Formula	Space group	System	experiment	Theory	Cell volume per atom [Å³/atom]
AgAl₃	Cmmm	-	-	r2SCAN meta-GGA	16
BaSrHf₂O₆	P4/mmm	-1% uniaxial strain along [001]	-	SCAN	14
FeGa₃	P4₂/mnm	+1.5% biaxial strain in the (001) plane	unstrained FeGa3 (P42/mnm): volume = 16.07 Å³/atom (diffraction)	DFT (PBE)	16
Nb2FeB2	Pmc21	-	-	DFT (PBE)	12
Ni₃Fe	R3̄m	at 12 GPa	Ni3Fe (Pm-3m) at ambient pressure: volume = 11.14 Å³/atom (diffraction)	EAM (force field)	10
WMoTe₄	P3̄m1	-	-	optB86b-vdW	25
SrGa₂	P6/mmm	-	-	WC	25
LiMo₃O₄	Cmmm	at 20 GPa	-	r2SCAN meta-GGA	9
Ag₃In	Cm	-	Ag3In (Pm-3m): volume = 17.79 Å³/atom (diffraction)	PET-MAD-S 1.6 (machine-learned potential)	19
alpha-Fe	-	-	volume = 11.64 Å³/atom (10 K, diffraction)	r2SCAN meta-GGA	12
NbMoSi	P6̄2m	-	-	DFT (PBE)	16
MnTe	Cmc21	+1.5% uniaxial strain along [010]	unstrained MnTe (P63/mmc): volume = 25.25 Å³/atom (diffraction)	PET-OMat-S (machine-learned potential)	32